DFT results

- HgN<sub>2</sub>Sn<sub>2</sub> in P4mm, #99: PBEsol mean atomic volume 19.7 Å^3/atom
- Mo<sub>2</sub>O<sub>12</sub>Sr<sub>4</sub>V in P-1, #2: PBE+U mean atomic volume 12.9 Å^3/atom
- NaTl-type CdLi: PBEsol mean atomic volume 18.1 Å^3/atom
- indium fluoride (InF<sub>3</sub>) in R-3c, #167: PET-OMat-S (machine-learned potential) mean atomic volume 16.2 Å^3/atom; vs experiment: volume = 15.19 Å³/atom (diffraction)
- MoVC2 in R-3m: LDA mean atomic volume 9.3 Å^3/atom
- CoHfPZr in P2<sub>1</sub>/m, #11: PBE mean atomic volume 16.4 Å^3/atom
- As<sub>3</sub>Ga<sub>3</sub>InSb in Cm, #8, +3% [001] uniaxial strain: CHGNet 0.3.0 (machine-learned potential) mean atomic volume 26.7 Å^3/atom
- alpha-cristobalite SiO2 in P41212: PET-MAD-S 1.6 (machine-learned potential) mean atomic volume 14.4 Å^3/atom; vs experiment: volume = 14.27 Å³/atom (diffraction)
- CuPt-ordered GaAlAs2 in R3m: PBEsol mean atomic volume 22.8 Å^3/atom
- MnMoGe2 in P21, +2% biaxial strain in the (001) plane: MACE-MPA-0 (machine-learned potential) mean atomic volume 15.3 Å^3/atom
- wurtzite AlAs in P63mc: WC mean atomic volume 23.3 Å^3/atom; vs experiment: AlAs (F-43m): volume = 22.67 Å³/atom (diffraction)
- Ba<sub>2</sub>O<sub>7</sub>Ta<sub>2</sub> in Imma, #74, (010)-plane biaxial strain: +2.25%: PET-MAD-S 1.6 (machine-learned potential) mean atomic volume 15.2 Å^3/atom
- Ag5Cl3I2 in Immm, +2% biaxial strain in the (001) plane: GFN1-xTB (tight binding) mean atomic volume 24.9 Å^3/atom
- GeHfSiZr in Pm, #6, (001)-plane biaxial strain: +2%: PET-MAD-S 1.6 (machine-learned potential) mean atomic volume 18.3 Å^3/atom
- AsBInP in Pmm2, #25: PET-OMAD-S (machine-learned potential) mean atomic volume 18.6 Å^3/atom
- AgAl<sub>2</sub>Cu in P-3m1, #164: PET-MAD-S 1.6 (machine-learned potential) mean atomic volume 17.3 Å^3/atom
- YMnSi in P4/nmm: PBEsol mean atomic volume 17.7 Å^3/atom
- BiLiO<sub>6</sub>Te in Imma, #74: PBEsol mean atomic volume 15.5 Å^3/atom
- CdF<sub>3</sub>H<sub>3</sub>Sn in Pmmm, #47: SevenNet-l3i5 (machine-learned potential) mean atomic volume 18.7 Å^3/atom
- Ni<sub>2</sub>RuSi<sub>6</sub> in P-3m1, #164: PBEsol mean atomic volume 13.6 Å^3/atom
- α′-CoFe: r2SCAN mean atomic volume 11.5 Å^3/atom; vs experiment: volume = 11.66 Å³/atom (diffraction)
- Li<sub>2</sub>NbSe<sub>6</sub>Ta in R3, #146: SevenNet-0 (machine-learned potential) mean atomic volume 23.0 Å^3/atom
- MoN<sub>3</sub>W<sub>2</sub> in Amm2, #38, (001)-plane biaxial strain: -1%: MACE-MPA-0 (machine-learned potential) mean atomic volume 9.7 Å^3/atom
- CsLiNb2Se6 in R32: PBEsol mean atomic volume 24.3 Å^3/atom
- Ge<sub>2</sub>SiSn in P3m1, #156, P3m1 ordering, 25% unlike pairs: PET-OMat-S (machine-learned potential) mean atomic volume 26.0 Å^3/atom
- cubic perovskite LAO: PET-OMat-S (machine-learned potential) mean atomic volume 11.1 Å^3/atom; vs experiment: volume = 11.11 Å³/atom (diffraction)
- Hg<sub>2</sub>SeTe in P-4m2, #115, -1.5% [001] uniaxial strain: AM05 mean atomic volume 32.0 Å^3/atom
- CdO<sub>8</sub>Sn<sub>7</sub> in Cm, #8: rev-vdW-DF2 mean atomic volume 17.4 Å^3/atom
- LuNbO<sub>8</sub>Si<sub>2</sub> in I-4m2, #119, (100)-plane biaxial strain: +3.6%: PBE mean atomic volume 11.8 Å^3/atom
- In2GaAlN4 in Cm, +0.8% biaxial strain in the (001) plane: GFN1-xTB (tight binding) mean atomic volume 14.9 Å^3/atom
- MgCuZn2O4 in Cm, #8: PBEsol mean atomic volume 11.7 Å^3/atom
- HgTe in F-43m: WC mean atomic volume 34.8 Å^3/atom; vs experiment: volume = 33.50 Å³/atom (diffraction)